DFT results

Task: estimate the WC result for ZnIn2 (Fm-3m).
Answer: elastic constant C44 11.98 GPa, Poisson's ratio from the Hill-averaged bulk and shear moduli 0.377, longitudinal acoustic velocity (polycrystalline average) 3.092 km/s, shear sound speed (polycrystalline) 1.372 km/s and Debye temperature from elastic wave velocities 162.1 K

Q: What does PBEsol give for Ga2InAs2Sb (I-4m2)?
A: The elastic constant C44 is 41.03 GPa, the Poisson's ratio from the Hill-averaged bulk and shear moduli is 0.265, the HV (empirical estimate) is 4.831 GPa, the longitudinal acoustic velocity (polycrystalline average) is 4.268 km/s, the shear sound speed (polycrystalline) is 2.412 km/s and the Debye temperature from elastic wave velocities is 268.0 K.

Q: What does PET-OMAD-S (machine-learned potential) give for sodium titanium sulfide (NaTiS2) (R-3m, #166)?
A: The elastic constant C44 is 39.44 GPa, the Poisson's ratio from the Hill-averaged bulk and shear moduli is 0.245, the longitudinal acoustic velocity (polycrystalline average) is 6.014 km/s, the shear sound speed (polycrystalline) is 3.494 km/s and the Debye temperature from elastic wave velocities is 444.2 K.

Q: What does SevenNet-0 (machine-learned potential) give for intermetallic RuAgRh2 (P3m1, #156)?
A: The elastic constant C44 is 34.37 GPa, the Poisson's ratio from the Hill-averaged bulk and shear moduli is 0.406, the longitudinal acoustic velocity (polycrystalline average) is 4.894 km/s, the shear sound speed (polycrystalline) is 1.949 km/s and the Debye temperature from elastic wave velocities is 266.2 K.

Task: estimate the PET-OMAD-S (machine-learned potential) result for sodium germanide (NaGe2) (P-3m1, #164).
Answer: elastic constant C44 10.46 GPa, Poisson's ratio from the Hill-averaged bulk and shear moduli 0.289, longitudinal acoustic velocity (polycrystalline average) 3.618 km/s, shear sound speed (polycrystalline) 1.970 km/s and Debye temperature from elastic wave velocities 228.7 K

Q: What does PET-OMAD-S (machine-learned potential) give for intermetallic TiAl3 (Fmmm, #69)?
A: The elastic constant C44 is 89.55 GPa, the Poisson's ratio from the Hill-averaged bulk and shear moduli is 0.177, the longitudinal acoustic velocity (polycrystalline average) is 7.835 km/s, the shear sound speed (polycrystalline) is 4.909 km/s and the Debye temperature from elastic wave velocities is 644.2 K.
As measured, TiAl3 (I4/mmm) has a Poisson's ratio of 0.18. As measured, TiAl3 (I4/mmm) has a Debye temperature of 681 K (single crystal, 295 K, from elastic constants, ultrasonic velocities).

Q: What does PET-OMat-S (machine-learned potential) give for zirconium tungsten carbide (ZrWC) (P3m1, #156)?
A: The elastic constant C44 is 71.77 GPa, the Poisson's ratio from the Hill-averaged bulk and shear moduli is 0.307, the longitudinal acoustic velocity (polycrystalline average) is 5.415 km/s, the shear sound speed (polycrystalline) is 2.859 km/s and the Debye temperature from elastic wave velocities is 390.6 K.

Q: What does LDA give for intermetallic Li2CuPb (F-43m, #216)?
A: The elastic constant C44 is 54.86 GPa, the Poisson's ratio from the Hill-averaged bulk and shear moduli is 0.265, the longitudinal acoustic velocity (polycrystalline average) is 3.697 km/s, the shear sound speed (polycrystalline) is 2.090 km/s and the Debye temperature from elastic wave velocities is 277.1 K.

Q: What does PBE give for intermetallic RhPtAl2 (P4/mmm, #123)?
A: The elastic constant C44 is 89.44 GPa.

Task: estimate the PET-OMAD-S (machine-learned potential) result for hcp Sc (P63/mmc, #194).
Answer: elastic constant C44 25.98 GPa, Poisson's ratio from the Hill-averaged bulk and shear moduli 0.278, longitudinal acoustic velocity (polycrystalline average) 5.095 km/s, shear sound speed (polycrystalline) 2.826 km/s and Debye temperature from elastic wave velocities 326.6 K
As measured, Sc (P63/mmc) has a C44 of 27.7 GPa (295 K, measured values compiled by Hearmon), a Poisson's ratio of 0.28 (α), a longitudinal speed of sound of 5.57 km/s (polycrystal, transducer transit time), a transverse speed of sound of 3.07 km/s (polycrystal, transducer transit time) and a Debye temperature of 345.3 K (α, 0 K, calorimetric).

Q: What does PET-MAD-S 1.6 (machine-learned potential) give for tantalum hafnium carbide (TaHfC2) (P4/mmm, #123)?
A: The elastic constant C44 is 118.9 GPa, the Poisson's ratio from the Hill-averaged bulk and shear moduli is 0.230, the longitudinal acoustic velocity (polycrystalline average) is 5.766 km/s, the shear sound speed (polycrystalline) is 3.414 km/s and the Debye temperature from elastic wave velocities is 495.9 K.

Q: What does MACE-MPA-0 (machine-learned potential) give for intermetallic TiTaW2 (P4mm, #99)?
A: The elastic constant C44 is 59.65 GPa, the Poisson's ratio from the Hill-averaged bulk and shear moduli is 0.326, the longitudinal acoustic velocity (polycrystalline average) is 4.395 km/s, the shear sound speed (polycrystalline) is 2.235 km/s and the Debye temperature from elastic wave velocities is 291.4 K.

Q: What does SevenNet-l3i5 (machine-learned potential) give for intermetallic TaRuCo2 (P4/mmm, #123)?
A: The elastic constant C44 is 59.61 GPa, the Poisson's ratio from the Hill-averaged bulk and shear moduli is 0.403, the longitudinal acoustic velocity (polycrystalline average) is 4.738 km/s, the shear sound speed (polycrystalline) is 1.911 km/s and the Debye temperature from elastic wave velocities is 272.6 K.

Task: estimate the PET-OMAD-S (machine-learned potential) result for epsilon-ZrH2 (I4/mmm) (at 15 GPa).
Answer: elastic constant C44 39.44 GPa, Poisson's ratio from the Hill-averaged bulk and shear moduli 0.395, longitudinal acoustic velocity (polycrystalline average) 6.142 km/s, shear sound speed (polycrystalline) 2.556 km/s and Debye temperature from elastic wave velocities 428.2 K

Task: estimate the LDA result for intermetallic LiAg2Al (Fm-3m, #225).
Answer: elastic constant C44 67.43 GPa, Poisson's ratio from the Hill-averaged bulk and shear moduli 0.319, longitudinal acoustic velocity (polycrystalline average) 4.594 km/s, shear sound speed (polycrystalline) 2.368 km/s and Debye temperature from elastic wave velocities 322.5 K

Q: What does PET-MAD-S 1.6 (machine-learned potential) give for intermetallic Ti2PtAl (P3m1, #156)?
A: The elastic constant C44 is 54.43 GPa, the Poisson's ratio from the Hill-averaged bulk and shear moduli is 0.393, the longitudinal acoustic velocity (polycrystalline average) is 4.524 km/s, the shear sound speed (polycrystalline) is 1.899 km/s and the Debye temperature from elastic wave velocities is 253.7 K.